crystal  space group  system  measured  method  remark  result
WAlB MAB phase  -  -  -  WC  -  mean density of states in a window of roughly ±0.2 eV centred on E$_{F}$ 0.214 states/eV per atom
HfMoSn$_{2}$S$_{8}$  C2/m, monoclinic  +1.5% biaxial strain in the (010) plane  -  HSE06  -  calculated electronic band gap 0.00 eV
NbV$_{5}$In$_{2}$  I4/mmm, tetragonal  -  -  HSE06  -  calculated electronic band gap 0.00 eV
Co$_{2}$AgAl  P3m1, trigonal  -1% uniaxial strain along [1-100]  -  r2SCAN  -  mean density of states in a window of roughly ±0.2 eV centred on E$_{F}$ 0.441 states/eV per atom; average band velocity magnitude at E$_{F}$ 4.247 10⁵ m/s; DOS spin polarization near E$_{F}$ -36.42 %; highest spin magnetic moment among all atomic sites 2.077 μB; strain energy E$_{s}$ 0.580 meV atom⁻¹; tension-positive uniaxial stress -1.540 GPa
HgP2  C2/m  -  -  r2SCAN  -  mean density of states in a window of roughly ±0.2 eV centred on E$_{F}$ 0.350 states/eV per atom; average band velocity magnitude at E$_{F}$ 7.926 10⁵ m/s
ordered Ga$_{0.2}$Al$_{0.8}$P$_{0.4}$As$_{0.6}$  I-4m2, tetragonal  -  -  PET-MAD-S 1.6 (machine-learned potential)  without LO-TO splitting  top zone-centre optical mode 439 1/cm
IrSiGe  Pmn2$_{1}$, orthorhombic  -  -  GAM  -  mean density of states in a window of roughly ±0.4 eV centred on E$_{F}$ 0.314 states/eV per atom; ΔH$_{mix}$ relative to IrGe$_{2}$ (Pnnm) and IrSi$_{2}$ (Pnnm) -12.28 meV atom⁻¹
ZrNbSe$_{4}$  I-4m2, tetragonal  -  -  LDA  -  mean density of states in a window of roughly ±0.2 eV centred on E$_{F}$ 0.376 states/eV per atom
ordered GaP$_{0.2}$As$_{0.6}$Sb$_{0.2}$  R3m, rhombohedral  +0.75% uniaxial strain along [11-20]  -  PET-OMat-S (machine-learned potential)  -  atomic volume 24.5 Å³/atom
antiperovskite Ca$_{3}$SnO  -  -4.5% uniaxial strain along [111]  unstrained Ca3SnO (Pm-3m): volume = 22.59 Å³/atom (diffraction)  AM05+SOC  -  atomic volume 21.3 Å³/atom
Pt$_{6}$SnPb$_{5}$  R32, rhombohedral  -0.75% biaxial strain in the (0001) plane  -  PBEsol  -  minimum optical phonon frequency ω$_{min}$ at the Γ point (imaginary modes negative) 53.04 1/cm
Ta$_{4}$Nb$_{4}$NiPd$_{3}$  I4mm, tetragonal  at 3 GPa  -  PBEsol  -  atomic volume 16.0 Å³/atom